Computed values

[DFT-PBEsol] Sr2Sc3InO8 (Cm), +2.25% biaxial strain in the (100) plane, other dimensions held: lowest zone-center optical phonon frequency (negative if imaginary) = 69.08 cm-1
[hybrid DFT (HSE06)] Sc2Mn3Ir (R-3m) (remark: doubtful: it relaxed to a cell whose proportions differ from the given one's by over 8%): lowest zone-center optical phonon frequency (negative if imaginary) = 30.20 cm-1
[vdW-DF-cx] GaCuC4N4 (P-43m, No. 215) (remark: doubtful: it includes the strain energy of another functional's geometry): enthalpy of formation = 0.45 eV atom⁻¹
[DFT (r2SCAN)] In4BSb5 (Imm2), -0.5% biaxial strain in the (001) plane: V/N = 31.1 A^3/atom
[optB88-vdW] silver(III) oxide (Ag2O3) (Fdd2, No. 43) (remark: doubtful: it relaxed to a cell whose proportions differ from the given one's by over 8%): calculated minimum direct energy gap = 0.420 eV
[PBE0-1/3] As4S5 (P21/m), at 1 GPa: calculated minimum direct energy gap = 3.904 eV
[DD-r2SCANH] LaAuO2 (R-3m), +1.5% biaxial strain in the (0001) plane: calculated minimum direct energy gap = 4.466 eV
[DFT (r2SCAN)] HfV2O4 (I41/amd) (remark: without LO-TO splitting): highest phonon wavenumber at q = 0 (without LO–TO splitting) = 691 cm-1
[WC] ZnYAs (P-6m2, No. 187): calculated Eg = 0.00 eV
[rVV10] C2Cl4S2 (P2_1/c, No. 14), under 1.5 GPa: lowest zone-center optical phonon frequency (negative if imaginary) = 34.18 cm-1
[BLYP] zincblende boron phosphide (F-43m, No. 216), -3.6% strain applied along the [001] axis: V/N = 11.9 A^3/atom [measured: unstrained BP (F-43m): volume = 11.68 Å³/atom (diffraction)]
[DFT-PBEsol] lead metaniobate (PbNb2O6) (C2/m, No. 12): mass per unit volume = 6.141 g/cm3, nearest-neighbor distance averaged over all atoms = 1.941 Å, lattice constant a = 9.993 Å, b lattice parameter = 3.848 Å, c = 7.541 Å, angle between the a and c axes of the conventional cell = 114.2 degrees [measured: PbNb2O6 (phase not stated): density = 6.6 g/cm³ (298 K)]
[DFT (LDA)] PtRhTa (P6_3/mmc, No. 194): calculated Eg = 0.00 eV
[rVV10] ordered In0.25Ga0.5Al0.25Sb (I-42m, No. 121): V/N = 32.0 A^3/atom
[DFT (r2SCAN)] MoTi2Sb (P4/mmm, No. 123): V/N = 17.3 A^3/atom
[r2SCAN+D3(BJ)] ordered GaTe0.25S0.75 (P3m1, No. 156), (0001) biaxial strain, ε∥ = -2.25%, ε⊥ = 0 (remark: doubtful): lowest zone-center optical phonon frequency (negative if imaginary) = 22.38 cm-1